Computed values

Crystal  Symmetry  Case  Theory  Remark  Result  measured
TaNi2Te3  -  Pd substituting for Ni (9-fold site) in a sheet, 1 in 12  WC  doubtful: the result may have an error that comes from the set-up or the analysis  work function 4.57 eV  -
Ba2CaFeO6  #225  (1 1 0) slab, 8.7 Å film  HSE12s  -  largest on-site spin moment 3.123 μB  -
LaSc2Al2  #127  (1 0 0) slab, 12.8 Å film  r2SCAN+D3(BJ)-ATM+SOC  -  density of states N(E) averaged over approximately E_F ± 0.2 eV 1.017 states/eV per atom  -
FePt2Pd2Ni3  #10  -  DFT-HSE06  -  density of states N(E) averaged over approximately E_F ± 0.4 eV 0.287 states/eV per atom; spin polarisation of the electronic states near the Fermi level -5.09 %; largest on-site spin moment 3.580 μB  -
AgTe3I  #53  selenium-for-tellurium substitution (3-fold site), 1 in 24  mBEEF  doubtful: it includes the strain energy of another functional's geometry  substitution energy E_sub 0.08 eV  -
Co2Ni2Cu3  #8  -  DFT-PBEsol  -  lattice parameter a 4.282 Å; b 2.471 Å; length of lattice vector c 14.31 Å; density ρ 9.390 g/cm³; average nearest-neighbor distance 2.438 Å; average distance d_avg from Cu to the 12 nearest atoms 2.493 Å  -
Ba2SeH2  P-3m1  neutral H interstitial, 30-atom cell, from the pure elements  TPSS  doubtful: it includes the strain energy of another functional's geometry  formation enthalpy 1.74 eV  -
Ta2NbVO10  #38  neutral oxygen vacancy defect (site 4 of 6), 28-atom cell  TASK  -  computed HOMO-LUMO gap 0.411 eV  -
B-type scandium oxide  -  phosphorus-for-oxygen substitution (site 3 of 5), 1 in 27  MACE-MPA-0 (machine-learned potential)  -  substitution energy E_sub 7.69 eV  -
LaAuS2  #12  (0 1 0) slab, 6.9 Å film  DFT-PBEsol  -  computed band gap 1.24 eV  -
rock-salt CaO  Fm-3m  -  DFT-HSE06  -  computed band gap 5.31 eV  band gap = 7.0 eV
TlAlPo2  #140  (1 0 1) slab, 5.4 Å film  DFT (LDA)  -  ionization potential 4.67 eV  -
La4AgGa  #124  calcium-for-lanthanum substitution, 1 in 16  r2SCAN+SOC  -  substitution energy E_sub 0.09 eV  -
Ba8S7O  P-3m1  -  SevenNet-l3i5 (machine-learned potential)  -  G_H 17.61 GPa; Young's modulus (Voigt–Reuss–Hill average) 46.45 GPa; Γ-point frequency of the computational cell's topmost phonon branch 243.7 1/cm; formation energy referenced to the P63/mmc phases of BaO and BaS 49.68 meV per atom; ν_VRH 0.319; aggregate compressional wave velocity V_P 3.894 km/s  -
infinite-layer CaCuO2  -  molybdenum-for-copper substitution, 1 in 8  r2SCAN+SOC  -  substitution energy E_sub -1.11 eV  -
zircon-type ScAsO4  I41/amd  (110) surface, 9.5 Å film  DFT-HSE06  -  ionization potential 9.06 eV  -